{"compound": "La2Bi4O9", "space_group": "C2", "method": "r2SCAN meta-GGA", "modulus of rigidity [GPa]": 30, "Young's modulus E [GPa]": 81}
{"compound": "SrCu2Ge2", "space_group": "I4/mmm", "system": "(112) surface plane", "method": "r2SCAN meta-GGA", "specific surface energy [J m⁻²]": 0.95}
{"compound": "CsDyMgTe3", "space_group": "Cmcm", "method": "r2SCAN+rVV10", "modulus of rigidity [GPa]": 15, "Young's modulus E [GPa]": 36}
{"compound": "thortveitite-type In2Si2O7", "system": "hydrogen in an interstitial position", "method": "derived from the study of a defect (r2SCAN, against HSE06's band edges), and from the study of self-trapping (r2SCAN, with the carrier's self-interaction removed)", "reaction energy for replacement of a hole by a proton [eV]": -1.26}
{"compound": "Rb2Ti2O5", "space_group": "C2/m", "method": "r2SCAN+U", "modulus of rigidity [GPa]": 34, "Young's modulus E [GPa]": 86}
{"compound": "Ti3TlN", "space_group": "Pm-3m", "system": "(100) surface", "method": "r2SCAN meta-GGA", "r2SCAN molecular adsorption energy of H2O [eV]": -0.73}
{"compound": "Cd3ClF5", "space_group": "P2/m", "method": "a hybrid's calculation of manganese's light (HSE06 ΔSCF on r2SCAN+U's structure, scaled to measurement)", "Mn²⁺ emission energy [eV]": 2.114}
{"compound": "ordered Mg0.75Zn0.25S", "space_group": "Pmn21", "method": "r2SCAN meta-GGA", "density [g/cm³]": 2.53, "decomposition energy ΔE_d (compound minus competing phases) [meV per atom]": 24, "cohesive energy (E_coh) [eV per atom]": 3.77}
{"compound": "β-NbPt3", "system": "(100) surface plane", "method": "r2SCAN meta-GGA", "electron work function [eV]": 5.16}
{"compound": "BiCd2O2(AsO4)", "space_group": "Cmc21", "method": "G₀W₀@r2SCAN", "calculated fundamental band gap from G₀W₀ [eV]": 3.82}
{"compound": "MgHfAu4", "space_group": "C2/m", "system": "(11-2) surface plane", "method": "r2SCAN meta-GGA", "specific surface energy [J m⁻²]": 1.17}
{"compound": "alpha-B2O3", "space_group": "P3121", "system": "(01-11) surface plane", "method": "r2SCAN meta-GGA", "ionisation energy [eV]": 8.48}